When In3GaSe3S in P3m1 (+1.6% biaxial strain in the (0001) plane, other dimensions held) is calculated with PET-OMAD-S+D3(BJ) (machine-learned potential), the lowest optical phonon frequency at Γ (imaginary shown as negative) is 19.24 1/cm.
When Ba2ZrSnO6 in Fm-3m ((001) plane strained biaxially by +2%) is calculated with DFT (PBE), the volume per atom is 15 Å3/atom.
When zirconium nitride (ZrN) in P6_3/mmc ((0001) plane strained biaxially by -1.6%) is calculated with DFT (PBEsol) (remark: without LO-TO splitting), the highest-frequency Γ mode without LO–TO splitting is 645 1/cm.
When ZrTaN2 in P-6m2 (fixed ZrMoN2 cell) is calculated with DFT (r2SCAN), the N(E) within ~0.2 eV of EF is 0.431 states/eV per atom and the average vF is 6.446 10⁵ m/s.
When TaNbC2 in R-3m (-0.5% biaxial strain in the (0001) plane) is calculated with DFT (PBE), the N(E) within ~0.2 eV of EF is 0.324 states/eV per atom and the average vF is 7.705 10⁵ m/s.
We ran SevenNet-0 (machine-learned potential) on CaTl2Si2 in P4mm ((110) plane strained biaxially by -1%) and found that its E_strained − E_unstrained is 0.999 meV per atom and its average in-plane stress (tensile positive) is -0.524 GPa.
When Ni2AuSn in Pm-3m is calculated with DFT (r2SCAN), the N(E) within ~0.4 eV of EF is 0.479 states/eV per atom and the total energy with respect to the Fm-3m-ordered phase is 54.27 meV per atom.
When LaPbAlNbO6 in F-43m (under 10 GPa pressure) is calculated with DFT (PBE), the N(E) within ~0.2 eV of EF is 0.509 states/eV per atom.
When GaBN2 in P-4m2 is calculated with GW (G₀W₀@PBEsol), the calculated band gap is 4.4 eV.
When Sr2TiRuO6 in I4/m is calculated with DFT (PBE), the N(E) within ~0.2 eV of EF is 0.247 states/eV per atom, the near-EF spin polarization is -80.90 % and the maximum atom-resolved spin moment is 1.372 Bohr magnetons.
We ran MACE-MPA-0+D3(BJ) (machine-learned potential) on TiSiO4 in C2 and found that its lowest optical phonon frequency at Γ (imaginary shown as negative) is 18.94 1/cm.
When ordered YIn1.5Al0.5N3 in Cm is calculated with AM05, the effective mass of electrons is 0.10 m0.
As measured, La2Ti2O7 (P21) has a volume of 12.65 Å³/atom (diffraction). When pyrochlore lanthanum dititanate is calculated with PET-MAD-S 1.6 (machine-learned potential), the volume per atom is 13 Å3/atom.
We ran rSCAN on Ta3WS8 in Cmmm and found that its N(E) within ~0.4 eV of EF is 0.510 states/eV per atom.
When strontium aluminum niobate (Sr2AlNbO6) in I4/m is calculated with revTPSS, the effective mass of electrons is 0.88 m0.
When Ti2NBr in P-6m2 is calculated with DFT (PBE), the N(E) within ~0.2 eV of EF is 0.637 states/eV per atom and the average vF is 2.524 10⁵ m/s.